First-principles data

DFT-PBE predicts that tetragonal ScNiBN [#129] has a bulk modulus of 196 GPa. rev-vdW-DF2 gives orthorhombic TlInSe2 [#36] a volume of 31.6 Å³ per atom. Measurements on TlInSe2 (I4/mcm) find a volume of 27.90 Å³/atom (diffraction). DFT-r2SCAN gives hexagonal NaLiTe [#194] a formation energy of -1.13 eV per atom. r2SCAN+rVV10 predicts that MnInCl3 [R-3] has a net magnetic moment of 0.00 μB per atom. r2SCAN+rVV10 gives monoclinic NaMnSe2 [#6] a density of 4.00 g/cm³, an energy above competing phases of 190 meV/atom and a cohesive energy of 3.32 eV/atom. G0W0@r2SCAN, before the exciton predicts that orthorhombic Cs2PbO3 [#63] has a computed band gap by G0W0, before the exciton of 3.43 eV. DFT-r2SCAN gives orthorhombic Na2BeO2 [#72] a density of 2.86 g/cm³, an energy above competing phases of -37 meV/atom and a cohesive energy of 4.40 eV/atom. DFT-HSE06 gives monoclinic BiCdO2Cl [#11] a static dielectric constant of 15.6.